Calculations on the (11-20) surface of WC (space group P63mc) (9.4 Å film) with DFT (PBE) yield a work function of 4.55 eV. In the lab, WC (P-6m2) shows a work function of 3.6 eV (Richardson value, A = 2.7 A/cm2K2, thermionic emission).

With DFT (PBE), we obtain for the (0001) surface of α-boron (12.5 Å film) a work function of 4.76 eV. Experiment gives B (phase not stated) a work function of 4.6 eV (approximate, photoelectric threshold).

Calculations on a (010) slab of Fe₂Co (about 8 Å thick ({110} on the underlying cubic axes)) with DFT (PBEsol) yield a work function of 5.01 eV.

With DFT (PBEsol), we obtain for the (1 0 0) surface of orthorhombic iridium monosilicide (5.5 Å film) a work function of 5.25 eV. When IrSi (Pnma) is measured, the work function is 5.08 eV (photoemission in UHV).

With DFT (PBEsol), we obtain for the (1 1 0) surface of CoGe (cobalt monogermanide) (space group Pm3̄m) (10.2 Å film) a work function of 4.72 eV.

Calculations on a neutral S-site vacancy (V(S)) in a sheet of HfS₂ (hafnium disulfide) (36-atom cell) with DFT (PBE) yield a work function of 4.89 eV.

With DFT (PBEsol), we obtain for the (0001) surface of hexagonal close-packed lanthanum (11.9 Å film) a work function of 3.32 eV. Measurements on La (phase not stated) find a work function of 3.3 eV (thermionic).

Calculations on the (010) surface of SnGe2 (space group Imm2) (19.3 Å film, hydrogen-capped) with DFT (PBE) yield a work function of 4.40 eV.

With DFT (r2SCAN), we obtain for the (0 0 1) surface of AgO (silver(II) oxide) (space group P2₁/c) (8.1 Å film) a work function of 6.07 eV.

Calculations on the (0 1 0) surface of Ta₃CN₂ (space group Amm2) (4.5 Å film) with DFT (PBEsol) yield a work function of 4.67 eV.

With DFT (PBE), we obtain for a (100) slab of Ag₃Sn (about 7 Å thick) a work function of 4.35 eV.

With optB88-vdW, we obtain for the (1 0 0) surface of Co₂Al₅ (space group C2/m) (12.6 Å film) a work function of 4.48 eV.